Calculated properties

According to DFT-PBEsol, PdCu2Sn [P-6m2, hexagonal] has a near-Fermi-level density of states (DOS, window half-width ≈ 0.2 eV) of 0.458 states/eV per atom and a Fermi velocity averaged over the Fermi surface of 7.501 10⁵ m/s.
According to DFT-PBE, Sn2CdTe3 [P-3m1] (remark: doubtful) has a near-Fermi-level density of states (DOS, window half-width ≈ 0.2 eV) of 0.091 states/eV per atom.
According to DFT-PBEsol, δ-Ni2Al3 [P-3m1] has a near-Fermi-level density of states (DOS, window half-width ≈ 0.2 eV) of 0.267 states/eV per atom.
At the RPBE level, Ti6GaAs [P-6m2, hexagonal] (+2% biaxial strain in (0001), no Poisson relaxation) shows a near-Fermi-level density of states (DOS, window half-width ≈ 0.2 eV) of 0.919 states/eV per atom.
According to vdW-DF-cx, RuNiGe2 [Pmc2_1, orthorhombic] (+2.4% biaxial strain in (001), no Poisson relaxation) has a near-Fermi-level density of states (DOS, window half-width ≈ 0.2 eV) of 0.274 states/eV per atom.
According to AM05, Co5Pt3Ni2 [P4/mmm, tetragonal] has a near-Fermi-level density of states (DOS, window half-width ≈ 0.2 eV) of 1.321 states/eV per atom, a near-EF spin polarization of -70.91 % and a maximum local spin moment of 1.754 μ_B.
At the TPSS level, Zr2HfN3 [Immm] (on the lattice of Zr2TiN3) shows a near-Fermi-level density of states (DOS, window half-width ≈ 0.2 eV) of 0.294 states/eV per atom.
According to DFT (LDA), Cd3S2Te [I4/mmm] has a near-Fermi-level density of states (DOS, window half-width ≈ 0.2 eV) of 0.155 states/eV per atom.
At the DFT (LDA) level, hexagonal FeSe [P63/mmc] (-1.5% biaxial strain in the (0001) plane) shows a near-Fermi-level density of states (DOS, window half-width ≈ 0.2 eV) of 1.222 states/eV per atom, a Fermi velocity averaged over the Fermi surface of 2.566 10⁵ m/s, a near-EF spin polarization of -45.13 % and a maximum local spin moment of 1.950 μ_B.
According to DFT (LDA), rutile-type PdF2 has a near-Fermi-level density of states (DOS, window half-width ≈ 0.2 eV) of 0.763 states/eV per atom.
At the revPBE level, an isolated sheet of CuSn3O4 shows a near-Fermi-level density of states (DOS, window half-width ≈ 0.2 eV) of 0.268 states/eV per atom and a maximum local spin moment of 0.002 μ_B.
At the DFT-PBE level, AgCu3Ni2Sn2 [R3m] (at 2.5 GPa) shows a near-Fermi-level density of states (DOS, window half-width ≈ 0.2 eV) of 0.404 states/eV per atom.
According to DFT-PBEsol, ThRh2Si2 [I4/mmm, tetragonal] has a near-Fermi-level density of states (DOS, window half-width ≈ 0.2 eV) of 0.513 states/eV per atom.
According to PBE+SOC, ordered Hf0.5Ti0.5C [Pmmn, orthorhombic] has a near-Fermi-level density of states (DOS, window half-width ≈ 0.2 eV) of 0.144 states/eV per atom.
According to DFT-PBEsol, Co3Fe [Pm-3m, cubic] has a near-Fermi-level density of states (DOS, window half-width ≈ 0.2 eV) of 1.075 states/eV per atom, a Fermi velocity averaged over the Fermi surface of 3.299 10⁵ m/s, a near-EF spin polarization of -63.66 % and a maximum local spin moment of 2.620 μ_B.
At the DFT (r2SCAN) level, WS2 [P6_3mc, hexagonal] shows a near-Fermi-level density of states (DOS, window half-width ≈ 0.2 eV) of 0.349 states/eV per atom.
According to PW91, Hf2TiCN2 [I4mm, tetragonal] ((001) plane strained biaxially by +1%) has a near-Fermi-level density of states (DOS, window half-width ≈ 0.2 eV) of 0.329 states/eV per atom.
According to DFT-PBEsol, face-centered cubic Ir has a near-Fermi-level density of states (DOS, window half-width ≈ 0.2 eV) of 0.973 states/eV per atom, a Fermi velocity averaged over the Fermi surface of 7.486 10⁵ m/s, a ħω_p (directional average) of 10.40 eV and an orientation-averaged ρλ product of 3.760 10⁻¹⁶ Ω m². Experiment gives Ir (Fm-3m) a product of resistivity and mean free path of 3.8 10⁻¹⁶ Ω m² (film, 295 K, by Fuchs' model, Fuchs-Sondheimer fit of resistivity against thickness).
At the DFT-PBE level, anti-CdI2-type Ti2O [P-3m1, trigonal] ((0001) plane strained biaxially by -1.5%) shows a near-Fermi-level density of states (DOS, window half-width ≈ 0.2 eV) of 0.368 states/eV per atom, a total energy per atom referenced to zero strain of 6.187 meV per atom and an average in-plane normal stress (+ tensile, − compressive) of -5.322 GPa.
According to revPBE, 4H-Ag has a near-Fermi-level density of states (DOS, window half-width ≈ 0.2 eV) of 0.288 states/eV per atom and a Fermi velocity averaged over the Fermi surface of 13.46 10⁵ m/s.
According to DFT-PBE, TaVO4 [Cmmm, orthorhombic] has a near-Fermi-level density of states (DOS, window half-width ≈ 0.2 eV) of 0.538 states/eV per atom, a near-EF spin polarization of 90.62 % and a maximum local spin moment of 1.698 μ_B.
At the DFT-PBEsol level, Ni3Al5 [P4/mmm, tetragonal] ((001) plane strained biaxially by +1%) (remark: doubtful: the k-mesh, or the interpolation on it, may be too coarse) shows a near-Fermi-level density of states (DOS, window half-width ≈ 0.2 eV) of 0.287 states/eV per atom.
According to optB88-vdW, ordered Hg0.5Cd0.5Te [R3m, rhombohedral] (remark: doubtful) has a near-Fermi-level density of states (DOS, window half-width ≈ 0.2 eV) of 0.069 states/eV per atom.
At the DFT-PBE level, cubic CaRuO3 [Pm-3m] shows a near-Fermi-level density of states (DOS, window half-width ≈ 0.2 eV) of 0.396 states/eV per atom and a near-EF spin polarization of -10.48 %.
At the DFT (r2SCAN) level, an isolated sheet of HgGaSSe (strained -1% along both in-plane axes) shows a near-Fermi-level density of states (DOS, window half-width ≈ 0.2 eV) of 0.336 states/eV per atom.
According to DFT-PBEsol, ordered RuGe0.5Si0.5 [Pmc2_1, orthorhombic] has a near-Fermi-level density of states (DOS, window half-width ≈ 0.2 eV) of 0.709 states/eV per atom.
According to DFT-PBEsol, LiMnAs [P4/nmm] (-1% uniaxial strain along [110]) has a near-Fermi-level density of states (DOS, window half-width ≈ 0.2 eV) of 0.410 states/eV per atom, a near-EF spin polarization of 15.75 %, a maximum local spin moment of 1.673 μ_B, a total energy per atom referenced to zero strain of 0.941 meV per atom and an axial stress under uniaxial loading (tensile positive) of -1.888 GPa. In experiments on unstrained LiMnAs (tetragonal, antiferromagnetic, P4/nmm), the ordered moment is 3.72 μB (for Mn, 1.6 K, neutron powder diffraction).
According to DFT (LDA), PdPtSbBi [P3m1, trigonal] has a near-Fermi-level density of states (DOS, window half-width ≈ 0.2 eV) of 0.527 states/eV per atom and a Fermi velocity averaged over the Fermi surface of 7.262 10⁵ m/s.
According to DFT-PBE, CSi3 [R3m, rhombohedral] has a near-Fermi-level density of states (DOS, window half-width ≈ 0.2 eV) of 0.184 states/eV per atom, a Fermi velocity averaged over the Fermi surface of 6.548 10⁵ m/s, a Hill shear modulus of 54.00 GPa, an isotropic Young's modulus in the Voigt–Reuss–Hill (VRH) scheme of 136.3 GPa, a C11 of 136.8 GPa and a C12 of 24.30 GPa.
According to PBE+D3(BJ), Li3In [Fm-3m, cubic] (at the lattice parameters of Li3Hg) has a near-Fermi-level density of states (DOS, window half-width ≈ 0.2 eV) of 0.369 states/eV per atom and a Fermi velocity averaged over the Fermi surface of 8.867 10⁵ m/s.
According to DFT (LDA), BeAg2SiC2 [P-6m2, hexagonal] has a near-Fermi-level density of states (DOS, window half-width ≈ 0.2 eV) of 0.276 states/eV per atom.
At the DFT-PBE level, ZrTa3Si4 [Pmm2, orthorhombic] (at 6 GPa) shows a near-Fermi-level density of states (DOS, window half-width ≈ 0.2 eV) of 0.413 states/eV per atom.